| Crystal | Symmetry | System | experimental value | Functional | Remark | Result |
|---|---|---|---|---|---|---|
| hexagonal Mo₃N₇W₄ | P6̄m2, #187 | - | - | BLYP | - | density of states within about 0.4 eV of the Fermi level 0.567 states/eV per atom |
| trigonal Cl₃K₂Na | P3̄m1, #164 | - | - | PBEsol | - | lattice constant a 4.253 Å; lattice constant c 10.52 Å |
| orthorhombic ordered ZnS₀.₇₅Se₀.₂₅ | Amm2, #38 | - | - | PBE | - | formation energy -0.77 eV per atom |
| ilmenite-type NiO₃Ti | - | (101̄1) facet, 8.4 Å film | - | PBE | - | ionization energy 5.78 eV |
| trigonal ordered CdSe₀.₅Te₀.₅ | P3m1, #156 | (112̄0) facet, 6.7 Å film | - | PBEsol | - | electron affinity 3.91 eV |
| rhombohedral ordered Ga₀.₅Sc₀.₅N | R3m, #160 | (112̄0) facet, 6.6 Å film | - | PBE | doubtful: it includes the strain energy of another functional's geometry | surface energy 1.33 J/m² |
| rhombohedral NiRu | R3̄m, #166 | (101̄0) facet, 3.7 Å film | - | PBEsol | - | surface energy 3.00 J/m² |
| kyanite (Al₂O₅Si) | - | neutral Al_Si (site 1 of 2), 32-atom cell, from the pure elements | - | r²SCAN | - | formation energy 2.46 eV |
| monoclinic AlGaS₃ | Cc, #9 | (010) facet, 6.4 Å film | - | HSE06@PBE | - | electron affinity 3.41 eV |
| H₂O₆V₂Zr | - | neutral Va_H in a sheet, 33-atom cell | - | HSE06 | doubtful | theoretical widest gap near the Fermi level 3.438 eV |
| monoclinic HfN₇NbTaZr₄ | Cm, #8 | - | - | PET-MAD-S 1.6 (machine-learned potential) | - | shear modulus (Hill average) 104.5 GPa; Young's modulus (Hill average) 271.4 GPa; highest zone-centre vibration of the computed cell 519.9 cm⁻¹; energy of mixing from HfZr4Nb2N7 and HfZr4Ta2N7 in the C2/m structure -1.034 meV/atom |
| orthorhombic ordered Ga₀.₈Al₀.₂Sb | Imm2, #44 | - | - | MACE-MPA-0 (machine-learned potential) | without LO-TO splitting | highest zone-center phonon 284 cm⁻¹ |
| monoclinic AsPSiZn | Cc, #9 | - | - | r²SCAN | - | formation energy -0.34 eV per atom |
| InS | - | sheet | - | PBE+D3(BJ) | - | ionization energy 6.40 eV |
| orthorhombic BrOTi | Pmmn, #59 | isolated sheet, 1 layer | - | rev-vdW-DF2 | - | density of states within about 0.2 eV of the Fermi level 0.533 states/eV per atom |
| pyrite-type PtSb₂ | Pa3̄, #205 | - | formation enthalpy = -159.6 kJ/mol, or -0.5514 eV/atom (powder, high-temperature direct synthesis calorimetry) | LDA | doubtful: it includes the strain energy of another functional's geometry | formation energy -0.49 eV per atom |
| monoclinic AlMo₂N₆W₃ | Cm, #8 | - | - | PBE | - | formation energy -0.35 eV per atom |
| trigonal Al₃B₅GaN₁₂Sc₃ | P31m, #157 | - | - | r²SCAN | doubtful: the cell and its end members may not have kept one structure | energy of mixing from ScGa2AlN4 and ScB2AlN4 in the P3m1 structure -4.270 meV/atom |
| Mg3CdO4 | P3m1 | - | - | SevenNet-0 (machine-learned potential) | doubtful: the cell and its end members may not have kept one structure | energy of mixing from CdO and MgO in the P63mc structure 27.40 meV/atom |
| naquite (FeSi) | - | (001) facet, 4.4 Å film | - | PBEsol | doubtful | mean distance to the nearest neighbour 2.295 Å; distance between the film's outermost nuclei 2.920 Å; shortest distance between two atoms 2.279 Å |
| trigonal Mo₃S₃Se₅W | P3m1, #156 | - | - | r2SCAN+rVV10 | - | theoretical widest gap near the Fermi level 0.357 eV; theoretical gap between filled and empty levels 0.357 eV |
| B1 BaSe | - | - | volume = 35.94 Å³/atom (diffraction) | r²SCAN | - | volume 36.7 Å³ per atom |
| monoclinic Mo₄S₃Se₄Te | Pm, #6 | - | - | LDA | - | hole mass (harmonic mean over directions) 1.072 m_e; energy of mixing from Mo4S3Te5 and Mo4S3Se5 in the Pm structure 10.26 meV/atom |
| monoclinic GeSiSn | C2/m, #12 | (100) facet, 18.6 Å film, hydrogen-capped | - | LDA | - | theoretical band gap 0.18 eV |
| rhombohedral ClINi | R3m, #160 | isolated sheet, 2 layers | - | optB88-vdW | - | largest spin moment on one atom 1.332 μB |
| rhombohedral CdHgS₆Zr₂ | R32, #155 | - | - | PBEsol | - | density 5.178 g/cm³; mean distance to the nearest neighbour 2.486 Å; lattice constant a 6.607 Å; lattice constant c 17.50 Å; mean distance from Hg to its 3 nearest neighbours 2.476 Å; mean distance from Cd to its 3 nearest neighbours 2.473 Å |
| Mg3Sn | Cmmm | - | - | revPBE | - | density of states within about 0.4 eV of the Fermi level 0.407 states/eV per atom |
| monoclinic BrClH₆Li₈O₆ | Pm, #6 | - | - | HSE06@PBE | - | theoretical band gap 6.26 eV |
| rhombohedral GaInPSb | R3m, #160 | - | - | PBE | - | density of states within about 0.2 eV of the Fermi level 0.153 states/eV per atom; mean Fermi velocity 3.628 10⁵ m/s |
| rhombohedral ordered Ga₀.₇₅Al₀.₂₅As | R3m, #160 | - | - | r²SCAN | doubtful: it includes the strain energy of another functional's geometry | formation energy -0.50 eV per atom |
| hexagonal GeSb₄Te₇ | - | neutral Te_Sb (site 2 of 2), 36-atom cell | - | optB88-vdW | - | theoretical gap between filled and empty levels 0.000 eV |
| wurtzite MgTe | - | (101̄0) facet, 8.0 Å film | - | r²SCAN | doubtful: it includes the strain energy of another functional's geometry | surface energy 0.34 J/m² |